Computed values

When YAG (Y3Al5O12) [Ia-3d] (on the r2SCAN structure) is calculated with G0W0@r2SCAN, the computed minimum direct band gap is 7.42 eV. Measurements on it find an optical gap of 6.4 eV (garnet, single crystal).
We ran vdW-DF3-opt2 on L12 HfRh$_3$ and found that its magnetic moment per atom is 0.00 μB/atom.
We ran HSE06+D3 on ammonium dihydrogen arsenate (NH$_6$AsO$_4$) [#122] and found that its formation energy from the elements is -0.94 eV per atom. As measured, it has a formation enthalpy of -251.47 kcal/mol (298 K).
We ran vdW-DF2 on natalyite (NaVSi$_2$O$_6$) and found that its spin magnetic moment of V is 1.48 Bohr magnetons.
We ran optB86b-vdW on zircon-type lutetium orthovanadate [#141] (remark: without LO-TO splitting) and found that its highest Γ-point phonon frequency is 900 cm^-1. Experiment gives it a highest zone-centre phonon of 899 cm⁻¹ (Raman).
We ran QSGW on orthorhombic Sb2Se3 [Pnma] (on the r2SCAN+rVV10 structure) and found that its computed minimum direct band gap is 1.64 eV. In experiments on Sb2Se3 (Pnma), the smallest direct gap is 1.17 eV (orthorhombic, 298 K).
We ran r2SCAN+D4 on ruthenium (Ru) and found that its mean atomic volume is 13.4 Å³/atom. Experiment gives it a volume of 13.55 Å³/atom (diffraction).
When barium azide (Ba(N$_3$)$_2$) [#11] is calculated with HSE06+D3, the computed minimum direct band gap is 5.12 eV.
When perovskite YTiO$_3$ [#62] is calculated with r2SCAN+D4 (remark: without LO-TO splitting), the highest Γ-point phonon frequency is 613 cm^-1. Experimentally, it has a highest zone-centre phonon of 650 cm⁻¹ (single crystal, 80 K, polarized Raman scattering).
When lead fluorobromide (PbBrF) [#129] is calculated with revPBE+D3, the c$_{33}$ is 49.5 GPa, the c$_{44}$ is 20.0 GPa and the c$_{66}$ is 29.4 GPa.
We ran r2SCAN+D4 on inverse spinel nickel ferrite [#74] (remark: without LO-TO splitting) and found that its highest Γ-point phonon frequency is 667 cm^-1. As measured, NiFe2O4 (inverse spinel, Fd-3m) has a highest zone-centre phonon of 704 cm⁻¹ (single crystal, 300 K, polarized Raman spectroscopy).
When NaCl-type lithium bromide is calculated with MS2 (remark: without LO-TO splitting), the highest Γ-point phonon frequency is 153 cm^-1. Measurements on LiBr (Fm-3m) find a highest zone-centre phonon of 170 cm⁻¹ (film, far-infrared transmission).